According to DD-r2SCANH+SOC, ScGa4Al3N8 (Cm) has a calculated largest energy gap near the Fermi level of 4.552 eV and a calculated HOMO-LUMO gap of 4.552 eV. At the DFT (PBEsol) level, VAlO<sub>4</sub> (C2/m) shows a calculated largest energy gap near the Fermi level of 2.325 eV and a calculated HOMO-LUMO gap of 2.325 eV. According to HSE06 hybrid DFT, Cs3RbAg2Bi2 (Pm) has a calculated largest energy gap near the Fermi level of 1.229 eV and a calculated HOMO-LUMO gap of 1.229 eV. At the rSCAN level, a neutral O vacancy (site 2 of 4) in AsNbO<sub>4</sub> (Pc) (24 atoms/cell) shows a calculated largest energy gap near the Fermi level of 1.518 eV and a calculated HOMO-LUMO gap of 0.822 eV. At the DFT (PBEsol) level, S at the O position (site 1 of 9) in breyite (CaSiO<sub>3</sub>) (P-1) (1 of 36 replaced) shows a calculated largest energy gap near the Fermi level of 4.155 eV and a calculated HOMO-LUMO gap of 4.155 eV. According to DFT (PBEsol), O at the N position in a sheet of AlB<sub>2</sub>N<sub>3</sub> (x_O = 16.7%) has a calculated largest energy gap near the Fermi level of 1.915 eV and a calculated HOMO-LUMO gap of 0.935 eV. At the HSEsol level, P at the As position (site 1 of 6) in Al<sub>4</sub>GaInAs<sub>6</sub> (P3m1) (1 of 24 replaced) shows a calculated largest energy gap near the Fermi level of 1.298 eV and a calculated HOMO-LUMO gap of 1.298 eV. According to HSE06 hybrid DFT, a neutral In vacancy (site 1 of 3) in In7AlAs8 (I-4m2) (32-atom cell) has a calculated largest energy gap near the Fermi level of 0.450 eV and a calculated HOMO-LUMO gap of 0.000 eV. According to B1WC, a neutral W-on-Mo antisite (next to 6 Se) in WMo3Se7Te (Pm) (24-atom cell) has a calculated largest energy gap near the Fermi level of 1.599 eV and a calculated HOMO-LUMO gap of 1.599 eV. According to HSE06 hybrid DFT, Ge at the As position in In<sub>6</sub>P<sub>3</sub>As<sub>2</sub>Sb (P1) (1 of 6 replaced) has a calculated largest energy gap near the Fermi level of 0.488 eV and a calculated HOMO-LUMO gap of 0.000 eV. According to PBEsol+D3(BJ), a neutral Te vacancy (site 4 of 5) in Cd<sub>4</sub>Mg<sub>2</sub>SeTe<sub>5</sub> (Pmm2) (24 atoms/cell) has a calculated largest energy gap near the Fermi level of 1.026 eV and a calculated HOMO-LUMO gap of 1.026 eV. At the HSE06 hybrid DFT level, ordered Sc<sub>0.25</sub>In<sub>0.5</sub>Al<sub>0.25</sub>N (R-3m) shows a calculated largest energy gap near the Fermi level of 2.936 eV and a calculated HOMO-LUMO gap of 2.936 eV. According to r2SCANh, a neutral Ca vacancy in ZnCaBaSe<sub>3</sub> (Cmcm) (36 atoms/cell) has a calculated largest energy gap near the Fermi level of 2.362 eV, a net spin magnetisation per cell of 2 μ_B and a maximum spin magnetic moment on a single atom of 0.215 μ_B. At the HSE06 hybrid DFT level, Ir at the Fe position in FeLa<sub>2</sub>LiO<sub>6</sub> (R-3) (1 of 4 replaced) (remark: not the ground state; doubtful) shows a calculated largest energy gap near the Fermi level of 1.372 eV. At the HSE06 hybrid DFT level, Zr at the Sc position (site 3 of 3) in ordered Sc<sub>0.375</sub>In<sub>0.25</sub>Al<sub>0.375</sub>N (R3m) (x_Zr = 11.1%) shows a calculated largest energy gap near the Fermi level of 1.441 eV and a calculated HOMO-LUMO gap of 0.000 eV. According to HSE06 hybrid DFT, Zn<sub>2</sub>Cd<sub>4</sub>MgTe<sub>7</sub> (Imm2) has a calculated largest energy gap near the Fermi level of 1.796 eV and a calculated HOMO-LUMO gap of 1.796 eV. According to DFT-LDA, Ba2H3I (P-3m1) has a calculated largest energy gap near the Fermi level of 2.030 eV and a calculated HOMO-LUMO gap of 2.030 eV. At the HSE06 hybrid DFT level, Si at the P position (next to 3 Ga and 1 In) in Ga<sub>2</sub>InP<sub>3</sub> (P2) (1 of 12 replaced) shows a calculated largest energy gap near the Fermi level of 1.469 eV and a calculated HOMO-LUMO gap of 0.000 eV. According to r2SCAN+D3(BJ)-ATM, Al<sub>6</sub>InSb<sub>7</sub> (R3m) has a calculated largest energy gap near the Fermi level of 1.172 eV and a calculated HOMO-LUMO gap of 1.172 eV. According to HSE06 hybrid DFT, Hg substituting for Cd in Ag2CdSiS4 (Pmn21) (1 in 4) has a calculated largest energy gap near the Fermi level of 2.039 eV and a calculated HOMO-LUMO gap of 2.039 eV. In the lab, undoped Ag2CdSiS4 (Pmn21) shows a band gap of 2.56 eV (powder, diffuse reflectance). According to mBEEF, Zn<sub>2</sub>CuCd<sub>11</sub>S<sub>2</sub>Te<sub>12</sub> (P1) has a calculated largest energy gap near the Fermi level of 0.989 eV and a calculated HOMO-LUMO gap of 0.000 eV. According to RS-DDH, double perovskite ScBa<sub>2</sub>SbO<sub>6</sub> has a calculated largest energy gap near the Fermi level of 6.004 eV and a calculated HOMO-LUMO gap of 6.004 eV. In the lab, it shows a band gap of 4.2 eV (powder, diffuse reflectance). At the DD-r2SCANH level, a neutral Mg vacancy (site 2 of 3) in Sc<sub>2</sub>Mg<sub>3</sub>SiO<sub>8</sub> (Cm) (28 atoms/cell) (remark: doubtful) shows a calculated largest energy gap near the Fermi level of 3.231 eV. At the HSE06 hybrid DFT level, a neutral Cs vacancy in CrCsSe<sub>2</sub> (R-3m) (52 atoms/cell) shows a calculated largest energy gap near the Fermi level of 1.502 eV, a net spin magnetisation per cell of 38 μ_B and a maximum spin magnetic moment on a single atom of 3.281 μ_B. At the DFT-LDA level, ordered In<sub>0.5</sub>Ga<sub>0.5</sub>Se (P-6m2) shows a calculated largest energy gap near the Fermi level of 0.266 eV and a calculated HOMO-LUMO gap of 0.266 eV. At the r2SCAN meta-GGA level, GeBi<sub>4</sub>Te<sub>7</sub> (P-3m1) shows a calculated largest energy gap near the Fermi level of 0.755 eV and a calculated HOMO-LUMO gap of 0.755 eV. Experimentally, it has a band gap of 0.21 eV (electrical resistivity). According to rVV10, Sb<sub>2</sub>Se<sub>2</sub>Te (R3m) has a calculated largest energy gap near the Fermi level of 0.277 eV and a calculated HOMO-LUMO gap of 0.277 eV. According to DD-r2SCANH, InCs<sub>2</sub>F<sub>5</sub> (P4/mmm) has a calculated largest energy gap near the Fermi level of 10.80 eV and a calculated HOMO-LUMO gap of 10.80 eV. At the DFT-LDA level, Ga at the Zn position (site 2 of 2) in Zn<sub>2</sub>CaO<sub>3</sub> (P3m1) (1 of 8 replaced) shows a calculated largest energy gap near the Fermi level of 1.024 eV and a calculated HOMO-LUMO gap of 0.000 eV. According to vdW-DF3-opt2, Ba at the Rb position (site 2 of 2) in ordered Cs<sub>0.2</sub>Rb<sub>0.8</sub>Br (Immm) (1 of 12 replaced) has a calculated largest energy gap near the Fermi level of 3.885 eV and a calculated HOMO-LUMO gap of 0.000 eV. At the PBE0 level, Cl at the O position (next to 1 Al and 3 Ga) in Al<sub>2</sub>GaScO<sub>6</sub> (P-3m1) (x_Cl = 16.7%) (remark: doubtful) shows a calculated largest energy gap near the Fermi level of 1.010 eV, a net spin magnetisation per cell of 0.440 μ_B and a maximum spin magnetic moment on a single atom of 0.202 μ_B. According to DFT (PBEsol), BiNO4 (Aem2) has a calculated largest energy gap near the Fermi level of 2.597 eV and a calculated HOMO-LUMO gap of 2.597 eV.